Formula & Space group & System & Theory & Remark & Result & experimental value \\
\hline
SrPtAuIn & R3m, No. 160 & - & r²SCAN+SOC & - & density of states N(E) averaged over approximately E$_F$ ± 0.2 eV 0.419 states/eV per atom; mean Fermi speed 7.278 10⁵ m/s & - \\
La$_2$NiCu & Amm2, No. 38 & - & DFT (PBEsol) & - & density of states N(E) averaged over approximately E$_F$ ± 0.2 eV 1.002 states/eV per atom; mean Fermi speed 2.962 10⁵ m/s; polycrystalline shear modulus in the Voigt-Reuss-Hill approximation 12.86 GPa; aggregate Young's modulus Y (VRH) 35.57 GPa; Voigt-Reuss-Hill Poisson ratio ν$_{VRH}$ 0.383; polycrystalline longitudinal sound velocity 3.055 km s⁻¹ & - \\
TaAs2 & P6422 & - & DFT (LDA) & doubtful & density of states N(E) averaged over approximately E$_F$ ± 0.2 eV 0.491 states/eV per atom & - \\
L10 CoPt & P4/mmm, No. 123 & -1.2% axial strain in the [110] direction & LAK & - & density of states N(E) averaged over approximately E$_F$ ± 0.2 eV 0.766 states/eV per atom; mean Fermi speed 4.582 10⁵ m/s; spin polarization near E$_F$ -64.08 %; max. atomic spin moment m$_s$ 2.293 Bohr magnetons; E$_{strained}$ − E$_{unstrained}$ -1.105 meV per atom; longitudinal stress in uniaxial tension (+) or compression (−) 0.452 GPa & CoPt (P4/mmm): ordered moment = 1.7 μB (for Co, on a powder) \\